Simulation summary

| crystal | symmetry | case | lab value | method | remark | result |
|---|---|---|---|---|---|---|
| LiFeBr$_{2}$I$_{2}$ | C2 | - | - | r2SCAN+rVV10 | - | net spin moment 0.00 μ_B/atom |
| GaAlSe$_{2}$ | P$\bar{6}$m2 | - | - | r2SCAN+D3(BJ) | - | V/N 24.7 Å³ per atom |
| SiClF$_{3}$ | Cmc2$_{1}$ | under 3 GPa | - | MS0 | - | conduction-band effective mass 0.55 mₑ |
| Fe$_{5}$Al$_{3}$ | Im$\bar{3}$m | biaxially strained by +2% in the (001) plane, cell otherwise fixed | - | MEAM (force field) | - | strain energy 8.641 meV/atom; average in-plane stress (σ$_{xx}$ + σ$_{yy}$)/2 (tensile > 0) 5.311 GPa |
| Ga$_{2}$SeS | P$\bar{3}$m1 | - | GaSe0.5S0.5 (alloy, layered hexagonal, P63/mmc): highest zone-centre phonon 340 cm⁻¹ (Raman spectroscopy) | DFT (LDA) | without LO-TO splitting | maximum zone-center phonon frequency (no LO-TO splitting) 345 cm⁻¹ |
| Ti$_{2}$Co | I4/mmm | - | - | hybrid DFT (HSE06) | - | electronic DOS in a window of about ±0.2 eV centered on the Fermi energy 0.550 states/eV per atom; spin polarization around the Fermi energy 13.96 %; maximum spin magnetic moment on a single atom 1.659 μB |
| ScSeCl | Pmmn | - | - | MS1 | - | threshold energy for strong absorption (10 per micrometer) 2.917 eV; reflectivity R(λ = 589 nm) 21.06 %; index of refraction at 589 nm 2.696; extinction coefficient κ (λ = 589 nm) 0.002; index of refraction at 193 nm 1.511; extinction coefficient κ (λ = 193 nm) 1.439 |
| BaCa$_{3}$Mg$_{4}$Sb$_{4}$H$_{4}$ | I4mm | - | - | hybrid DFT (HSE06) | - | calculated lowest direct band-gap energy E$_{dir}$ 0.834 eV |